## platinum diselenide (P-3m1)
vdW-DF3-opt2 results
volume per atom: 20.4 Å3/atom
lab value: volume 20.18 Å³/atom (diffraction)

## titanium(III) oxychloride (Pmmn)
vdW-DF3-opt2 results
volume per atom: 16.0 Å3/atom
lab value: volume 17.14 Å³/atom (diffraction)

## K<sub>3</sub>Nb<sub>2</sub>AsSe<sub>11</sub> (Cc)
DFT-r2SCAN results
volume per atom: 28.9 Å3/atom
lab value: volume 27.76 Å³/atom (diffraction)

## monoclinic chromium(III) chloride
r2SCAN+D4 results
volume per atom: 22.5 Å3/atom
lab value: CrCl3 (P3212): volume 22.60 Å³/atom (diffraction)

## CuAu-type NbIr
MS2 results
volume per atom: 15.6 Å3/atom
lab value: volume 15.66 Å³/atom (diffraction)

## zirconium silicon sulfide (P4/nmm)
HSEsol results
volume per atom: 16.5 Å3/atom
lab value: volume 16.86 Å³/atom (diffraction)

## chromium(III) oxychloride (Pmmn)
DFT-r2SCAN results
volume per atom: 16.4 Å3/atom

## sodium β-alumina (NaAl<sub>11</sub>O<sub>17</sub>)
revPBE+D3 results
volume per atom: 10.7 Å3/atom
lab value: volume 10.53 Å³/atom (diffraction)